Simulation summary

PBEsol run on AlGaN₂ (#8), [100] axis strained uniaxially by +2.25% finished: V/N = 11 Å³ per atom
r²SCAN run on SnAg₂BaS₄ (#23), [010] axis strained uniaxially by -3.6% finished: V/N = 25 Å³ per atom; vs experiment: unstrained SnAg2BaS4 (I222): volume = 24.78 Å³/atom (diffraction)
optB86b-vdW run on MgBe2S3 (Cc) finished: V/N = 17 Å³ per atom
PET-OMat-S+D3(BJ) (machine-learned potential) run on HfZrSnSe6 (P312), -0.5% biaxial strain in the (0001) plane finished: V/N = 25 Å³ per atom
r2SCAN+D3(BJ) run on SiSSe (#46) finished: V/N = 26 Å³ per atom
PBEsol run on BePbSb2 (I-42d) finished: V/N = 29 Å³ per atom
SCAN+rVV10 run on ZrLaBa₂O₆ (#12), at a pressure of 12 GPa finished: V/N = 15 Å³ per atom
AM05 run on ε-FeSi-type nickel monosilicide, (001)-plane biaxial strain: -1% finished: V/N = 11 Å³ per atom; vs experiment: unstrained NiSi (Pnma): volume = 12.09 Å³/atom (diffraction)
GFN1-xTB (tight binding) run on Al2PAs (R3m) finished: V/N = 21 Å³ per atom
vdW-DF3-opt1 run on MoNi (Pmma) finished: V/N = 13 Å³ per atom
BLYP run on zirconium monosulfide (#189) finished: V/N = 21 Å³ per atom; vs experiment: ZrS (P4/nmm): volume = 19.88 Å³/atom (diffraction)
r2SCAN+D3(BJ)-ATM run on Lu₂Ac₂Te₃S₃ (#8) finished: V/N = 29 Å³ per atom
r2SCAN+D3(BJ) run on Mg2SeI2 (P-3m1) finished: V/N = 28 Å³ per atom
r²SCAN run on Hf₂N₂S (#71) finished: V/N = 16 Å³ per atom
PET-MAD-S 1.6+D3(BJ) (machine-learned potential) run on AlAsS₄ (#82) finished: V/N = 23 Å³ per atom
r2SCAN+D3(BJ)-ATM run on AlB2-type Zn₂Sc finished: V/N = 17 Å³ per atom